Simulation summary

| Crystal | Space group | System | Functional | Remark | Theoretical E<sub>g</sub> [eV] | experiment |
|---|---|---|---|---|---|---|
| L12 FePd<sub>3</sub> | Pm-3m, no. 221 | at p = 2.5 GPa | r²SCAN-L | - | 0.00 | FePd3 (Pm-3m) at ambient pressure: band gap 0 eV (a metal, no gap) |
| Pb2Cd2S3Se | Pmm2 | - | r2SCAN meta-GGA | - | 1.32 | - |
| CuIn<sub>4</sub>Ni<sub>2</sub> | R-3m, no. 166 | lattice parameters set to Ni<sub>2</sub>AuIn<sub>4</sub> values | HSE06 hybrid DFT | - | 0.00 | - |
| PbSn2S3 | P-3m1 | -0.75% uniaxial strain along [1-100] | HSEsol | - | 0.00 | - |
| CuGeSr | P6<sub>3</sub>/mmc, no. 194 | - | HSE06 hybrid DFT | - | 0.00 | - |
| BiInO<sub>7</sub>Si<sub>2</sub> | C2, no. 5 | - | HSE06 hybrid DFT | - | 4.64 | - |
| ZnS (zinc sulfide) | P3m1, no. 156 | - | GW (G₀W₀@r²SCAN) | doubtful: the k-mesh, or the interpolation on it, may be too coarse | 3.54 | ZnS (sphalerite, F-43m): band gap 3.8 eV (p-type) |
| Mg2Pb3S3Se2 | Imm2 | +1% biaxial strain in the (001) plane | vdW-DF2 | - | 0.88 | - |
| Ti8CdCu3 | C2/m | -1.2% uniaxial strain along [001] | vdW-DF-cx | - | 0.00 | - |
| Mn3P | I-4 | +1.6% uniaxial strain along [001], other dimensions held | HSE06 hybrid DFT | - | 0.00 | unstrained Mn3P (I-4): band gap 0 eV (a metal, no gap) |
| Mn2FeAl3 | P4/mmm | - | PBEsol+DMFT | - | 0.00 | - |
| cubic perovskite cesium manganese chloride | - | (001) biaxial strain, ε = +3% | r2SCAN meta-GGA | - | 3.74 | - |
| C<sub>5</sub>H<sub>10</sub>N<sub>2</sub>O<sub>2</sub> | C2/c, no. 15 | - | rVV10 | - | 5.11 | - |
| Er1 N4 Ti3 | P63/mmc, #194 | - | DFT (PBEsol) | - | 0.00 | - |
| InHCl2 | P21/m | - | DD-RSH-CAM | - | 4.03 | - |
| Bi<sub>8</sub>P<sub>2</sub>Se<sub>3</sub>Te | Pm, no. 6 | - | HSE06+D3(BJ) | - | 0.00 | - |
| Nb<sub>3</sub>Ta<sub>4</sub>W | P4/mmm, no. 123 | - | HSE06 hybrid DFT | - | 0.00 | - |
| C<sub>20</sub>H<sub>10</sub>N<sub>2</sub> | P-1, no. 2 | at p = 6 GPa | HSE06+D3 | doubtful: the cell isn't fully relaxed | 1.15 | - |
| BeMg6Te7 | R3 | - | HSEsol | - | 3.25 | - |
| Ba5SrTi4O14 | Amm2 | at 3 GPa | HSE06 hybrid DFT | - | 3.43 | - |
| MnAl2TiO6 | R3 | - | HLE17 | not the ground state | 2.18 | - |
| InO<sub>7</sub>ScSi<sub>2</sub> | Imma, no. 74 | (001)-plane biaxial strain: -3%, cell clamped out of plane | HSE06 hybrid DFT | - | 4.95 | - |
| AgGaS2 | P3m1 | +3% uniaxial strain along [11-20], other dimensions held | HISS | - | 1.85 | unstrained AgGaS2 (I-42d): band gap 2.58 eV |
| TaPt2S3Se3 | Cm | +2.4% biaxial strain in the (100) plane | r²SCAN+D3(BJ) | - | 0.00 | - |